{"formula": "Rh7Al", "sg": "Fm-3m", "xc": "AM05", "formation energy from the elements [eV/atom]": -0.26}
{"formula": "Ca4ZnSn2", "sg": "R-3m", "xc": "DFT-LDA", "formation energy from the elements [eV/atom]": -0.60}
{"formula": "RuRh2Al3", "sg": "P4/mmm", "xc": "AM05", "remark": "doubtful: it includes the strain energy of another functional's geometry", "formation energy from the elements [eV/atom]": -0.96}
{"formula": "Sc4AsTeSe3", "sg": "P-1", "case": "P-1 order with 39% unlike pairs", "xc": "HSE06 hybrid DFT", "remark": "doubtful: it includes the strain energy of another functional's geometry", "formation energy from the elements [eV/atom]": -1.67}
{"formula": "RhNiAl intermetallic", "sg": "P3m1", "xc": "PET-OMat-S (machine-learned potential)", "formation energy from the elements [eV/atom]": -0.13}
{"formula": "Ta2VRu3 intermetallic", "sg": "P63/mmc", "xc": "MACE-MPA-0 (machine-learned potential)", "formation energy from the elements [eV/atom]": -0.25}
{"formula": "Mn16GaGe", "sg": "C2/m", "xc": "DFT (PBEsol)", "formation energy from the elements [eV/atom]": -0.05}
{"formula": "α-dimagnesium tricarbide", "xc": "r2SCAN meta-GGA", "formation energy from the elements [eV/atom]": -0.02, "experiment": "formation enthalpy 79.5 kJ/mol (quoted from the NIST-JANAF tables)"}
{"formula": "Fe4Al intermetallic", "sg": "I4/m", "xc": "r2SCAN meta-GGA", "formation energy from the elements [eV/atom]": -0.10}
{"formula": "KZnCoH6 (potassium zinc cobalt hydride)", "sg": "P312", "xc": "SevenNet-0+D3(BJ) (machine-learned potential)", "remark": "doubtful", "formation energy from the elements [eV/atom]": -0.18}
{"formula": "Rh2Mg2Sn intermetallic", "sg": "P-3m1", "xc": "r2SCAN+SOC", "formation energy from the elements [eV/atom]": -0.46}
{"formula": "Y3VCo8 intermetallic", "sg": "R3m", "xc": "mBEEF", "remark": "doubtful: it includes the strain energy of another functional's geometry", "formation energy from the elements [eV/atom]": -0.09}
{"formula": "RuZn4Cd2 intermetallic", "sg": "I4/mmm", "xc": "HSE06 hybrid DFT", "formation energy from the elements [eV/atom]": -0.04}
{"formula": "Ge2 Li2 Te3", "sg": "C2/m", "xc": "DFT (PBEsol)", "formation energy from the elements [eV/atom]": -0.38}
{"formula": "Mn3Se4 (manganese selenide)", "sg": "Fd-3m", "xc": "r2SCAN meta-GGA", "remark": "not the ground state", "formation energy from the elements [eV/atom]": -0.81}
{"formula": "MnNi3Pt intermetallic", "sg": "I4mm", "xc": "MACE-MPA-0 (machine-learned potential)", "remark": "not the ground state", "formation energy from the elements [eV/atom]": -0.05}
{"formula": "Ti5MoRu4 intermetallic", "sg": "P4/mmm", "xc": "vdW-DF-C09", "remark": "doubtful: it includes the strain energy of another functional's geometry", "formation energy from the elements [eV/atom]": -0.64}
{"formula": "Ni8Li intermetallic", "sg": "I4/mmm", "xc": "DFT (PBEsol)", "formation energy from the elements [eV/atom]": 0.03}
{"formula": "antiperovskite Ca3SnO", "sg": "Pm-3m", "xc": "AM05", "remark": "doubtful: it includes the strain energy of another functional's geometry", "formation energy from the elements [eV/atom]": -1.62}
{"formula": "Cd1 Co2 Ga1 Ir2 Ti2", "sg": "P-4m2", "xc": "rVV10", "formation energy from the elements [eV/atom]": -0.43}
{"formula": "MnSn2TaO8 (manganese tin tantalum oxide)", "sg": "Immm", "xc": "r2SCAN meta-GGA", "formation energy from the elements [eV/atom]": -2.23}
{"formula": "V4WRu intermetallic", "sg": "P4/mmm", "xc": "DFT (PBEsol)", "formation energy from the elements [eV/atom]": -0.22}
{"formula": "ordered Al0.5Ga0.5S", "sg": "Cm", "xc": "DFT-LDA", "remark": "doubtful: it includes the strain energy of another functional's geometry", "formation energy from the elements [eV/atom]": -0.85}
{"formula": "Cu5SnSi (copper tin silicide)", "sg": "P4/mmm", "xc": "DFT-LDA", "remark": "doubtful: it includes the strain energy of another functional's geometry", "formation energy from the elements [eV/atom]": 0.06}
{"formula": "Ru3Ga intermetallic", "sg": "Pm-3m", "xc": "revTPSS", "formation energy from the elements [eV/atom]": 0.12}
{"formula": "BeFeSi (beryllium iron silicide)", "sg": "I4mm", "xc": "DFT (PBEsol)", "formation energy from the elements [eV/atom]": -0.49}
{"formula": "MnCo3Al2 intermetallic", "sg": "P-3m1", "xc": "DFT (PBEsol)", "formation energy from the elements [eV/atom]": -0.44}
{"formula": "MgZnO2", "sg": "Pmmn", "xc": "DFT (PBEsol)", "formation energy from the elements [eV/atom]": -2.11}
{"formula": "Fe2Co2Al7 intermetallic", "sg": "C2/m", "xc": "r2SCAN meta-GGA", "formation energy from the elements [eV/atom]": -0.32}
{"formula": "C6H14CuN4O12", "sg": "P-1", "xc": "BEEF-vdW", "remark": "doubtful: it includes the strain energy of another functional's geometry", "formation energy from the elements [eV/atom]": -0.77}
{"formula": "CuAlW2O8", "sg": "P-3m1", "xc": "r2SCAN meta-GGA", "formation energy from the elements [eV/atom]": -2.19}
{"formula": "Ba2 Ge1 O6 Ti1", "sg": "P4/mmm", "xc": "DFT (PBEsol)", "formation energy from the elements [eV/atom]": -2.79}